Computed values

rVV10 run on Sb3AsS2Se4 (Cm) (remark: without LO-TO splitting) finished: highest zone-center phonon frequency = 216 cm-1
r2SCAN meta-GGA run on orthorhombic WVGe₂Si₂ (Amm2) finished: phonon-limited resistivity at 300 K = 16.6 μΩ cm
rev-vdW-DF2 run on tetragonal palladium monotelluride (P4₂/mmc) finished: density of states within about 0.2 eV of the Fermi level = 0.267 states/eV per atom, mean Fermi velocity = 4.561 10⁵ m/s
HSE06 hybrid DFT run on Ti3MgN2 (P63/mmc) finished: calculated band gap = 0.00 eV
HSE06 hybrid DFT run on monoclinic Al₃InNP₃ (Cm) (remark: doubtful: it includes the strain energy of another functional's geometry) finished: energy of mixing from In4NP3 and Al4NP3 in the Cm structure = -35.91 meV/atom
DFT (PBEsol) run on monoclinic strontium stannate (C2/m), at the lattice parameters of CaSnO₃ finished: lowest optical phonon at the zone centre (negative if imaginary) = 73.48 cm⁻¹, mean electronic relative permittivity = 3.980, long-wavelength refractive index (mean over directions) = 1.995
r2SCAN meta-GGA run on rhombohedral PdPt₂Bi₂ (R-3m), (0001) plane strained biaxially by +2%, remaining dimensions unchanged finished: mean distance to the nearest neighbour = 2.784 Å, shortest distance from Bi to its first shell of neighbours = 2.769 Å, longest distance from Bi to its first shell of neighbours = 2.942 Å
r2SCAN+rVV10 run on In5P3As2 (R3m) finished: calculated smallest direct gap = 0.525 eV; vs expt.: In5P3As2 (alloy, F-43m): band gap = 0.93 eV (film, 4 K, photoluminescence)
r2SCAN meta-GGA run on rhombohedral BaMgF₂ (R-3m) finished: formation energy = -2.88 eV/atom
rVV10 run on rhombohedral SnCd₄Se₄Te (R3m) (remark: without LO-TO splitting) finished: highest zone-center phonon frequency = 154 cm-1
PET-OMAD-S (machine-learned potential) run on ReAlGe (P4/nmm) finished: volume = 14.3 Å³/atom
HSE06 hybrid DFT run on orthorhombic Zn₃ScS₄ (Cmmm) finished: formation energy = -0.98 eV/atom
MACE-MPA-0 (machine-learned potential) run on tetragonal MgLuNO (P4/mmm) finished: bulk modulus = 182 GPa
DFT (PBEsol) run on tetragonal W₂GeP (P4mm) (remark: without LO-TO splitting) finished: highest zone-center phonon frequency = 316 cm-1
HISS+SOC run on rhombohedral Ga₃Al₄Sb₇ (R3m) finished: calculated smallest direct gap = 1.202 eV
PET-OMat-S (machine-learned potential) run on tetragonal Mg₃Si₂ (P4/mbm) finished: lowest optical phonon at the zone centre (negative if imaginary) = 136.1 cm⁻¹
DD-RSH-CAM run on rhombohedral Sb₂S₂Te (R-3m) finished: calculated band gap = 0.95 eV
HSE12 run on hexagonal Fr₆S₂IBr (P-6m2) finished: calculated smallest direct gap = 2.591 eV
GW (G0W0 from PBEsol) run on B3As2Sb (I-4m2), +1% biaxial strain in the (001) plane finished: calculated smallest direct gap = 1.352 eV
HSE06 hybrid DFT run on CdYAl4 (Immm) (remark: doubtful: it includes the strain energy of another functional's geometry) finished: formation energy = -0.23 eV/atom
vdW-DF2 run on monoclinic CoNi₂Si₃P₆ (C2) finished: formation energy = -0.26 eV/atom
HISS run on orthorhombic ZrSnO₄ (Cmmm) finished: volume = 12.2 Å³/atom
r2SCAN+D3(BJ) run on tetragonal AgH₂N (P-42₁m) finished: formation energy = 0.18 eV/atom
DFT-LDA run on hexagonal SrCu₂Ga₃ (P6/mmm) finished: formation energy = -0.34 eV/atom